SevenNet-0 (machine-learned potential) run on cubic Li4FeF7 (#216) (remark: without LO-TO splitting) finished: highest Γ-point phonon frequency = 585 1/cm
PET-OMAD-S (machine-learned potential) run on orthorhombic LiGe2N3 (#36) finished: formation energy per atom = -0.5 eV per atom
RPBE run on rocksalt scandium bismuthide, ε_[111] = +1%, uniaxial finished: mean density of states in a window of roughly ±0.2 eV centred on EF = 0.199 states/eV per atom, ⟨vF⟩ = 5.865 10⁵ m/s, ΔE vs. the undeformed cell = 0.473 meV/atom, uniaxial tensile stress (negative in compression) = 0.541 GPa
DFT (r2SCAN) run on monoclinic ordered W0.875Mo0.125 (#12), +2.4% (001) biaxial strain finished: volume per atom = 16 Å³/atom
MACE-MPA-0 (machine-learned potential) run on orthorhombic magnesium silicon nitride (#33), +2% (010) biaxial strain finished: ΔE vs. the undeformed cell = 7.323 meV/atom, mean in-plane stress σ∥ (positive = tensile) = 5.423 GPa
MACE-MPA-0 (machine-learned potential) run on tetragonal MgZnGe2Sb4 (#82) finished: bulk modulus B0 = 44 GPa
DFT (PBE) run on tetragonal MnPdCo2 (#99) finished: calculated density = 9.101 g/cm^3, mean nearest-neighbor separation = 2.517 Å, a = 2.793 Å, c-axis lattice parameter = 13.07 Å, average distance from the Pd site to its 8 nearest neighbors = 2.672 Å
PBE0@PBE run on hexagonal silica (SiO2) (#180), +2.4% (0001) biaxial strain finished: calculated smallest valence-to-conduction band gap at the same k-point = 8.364 eV [experiment: unstrained SiO2 (P42/mnm): optical gap 8.75 eV (single crystal, 290 K, optical absorption threshold)]
r2SCAN+D3(BJ)-ATM run on sulvanite-type Cu3TaS4 (P-43m) finished: softest optical mode frequency at q = 0 (negative if unstable) = 85.39 1/cm, ε∞ (isotropic average) = 5.946, directionally averaged long-wavelength refractive index = 2.438, birefringence (ne − no) = 0.000 [experiment: Cu3TaS4 (P-43m): refractive index 2.19 (film, at 852 nm, optical interference fringes)]
PBE+D3(BJ) run on 2H-MoSSe finished: volume per atom = 18 Å³/atom
DFT (PBEsol) run on monoclinic NbVO5 (#8), at 12 gigapascals finished: harmonic mean of the directional hole effective masses = 1.809 m_0
DFT (PBE) run on H4MgCdO4, sheet finished: conduction band minimum below the vacuum level = 1.4 eV
PBE0 run on Al6P3As2Sb (P3m1) finished: calculated smallest valence-to-conduction band gap at the same k-point = 1.832 eV
PET-MAD-S 1.6+D3(BJ) (machine-learned potential) run on rhombohedral ordered Bi2S1.5Te1.5 (#160), uniaxial [1-100] strain of +2%, laterally clamped finished: ΔE vs. the undeformed cell = 2.821 meV/atom, uniaxial tensile stress (negative in compression) = 1.479 GPa
DFT-LDA run on tetragonal MnCuHg2 (#123) (remark: doubtful) finished: ⟨vF⟩ = 4.635 10⁵ m/s
DFT (PBE) run on monoclinic Na3HF2 (#12), ε_[100] = +0.8%, uniaxial finished: me* = 1.02 m_0
HSE06@PBE run on SiGeN2O (Cc), +2% uniaxial strain along [100], other dimensions held finished: calculated band gap Eg = 4.9 eV
DFT (PBEsol) run on rhombohedral Sc2InGaSe6 (#146), -1% (0001) biaxial strain finished: a = 6.651 Å, c-axis lattice parameter = 18.26 Å, calculated density = 5.330 g/cm^3, mean nearest-neighbor separation = 2.608 Å, shortest Se–X distance (X in the first shell) = 2.576 Å, maximum first-shell bond length around selenium = 2.820 Å
DFT (r2SCAN) run on trigonal Ga5InN6 (#156), -1% (0001) biaxial strain finished: me* = 0.17 m_0
r2SCAN+rVV10 run on ReAg (Pm-3m) finished: mean density of states in a window of roughly ±0.2 eV centred on EF = 0.900 states/eV per atom, ⟨vF⟩ = 5.152 10⁵ m/s
vdW-DF-cx run on monoclinic WSSe (#8), uniaxial [010] strain of +3%, laterally clamped finished: me* = 0.51 m_0
DFT (PBE) run on orthorhombic MnFeCoPd (#38), -1.5% (001) biaxial strain finished: maximum first-shell bond length around manganese = 3.098 Å, out-of-plane strain ε⊥ for the (001) orientation = 1.189 %
DFT (PBE) run on delta-WN (P-6m2), +1.5% uniaxial strain along [11-20], other dimensions held (remark: without LO-TO splitting) finished: highest Γ-point phonon frequency = 451 1/cm
MACE-MPA-0 (machine-learned potential) run on Mn6InGaN2 (P4/mmm) finished: bulk modulus B0 = 127 GPa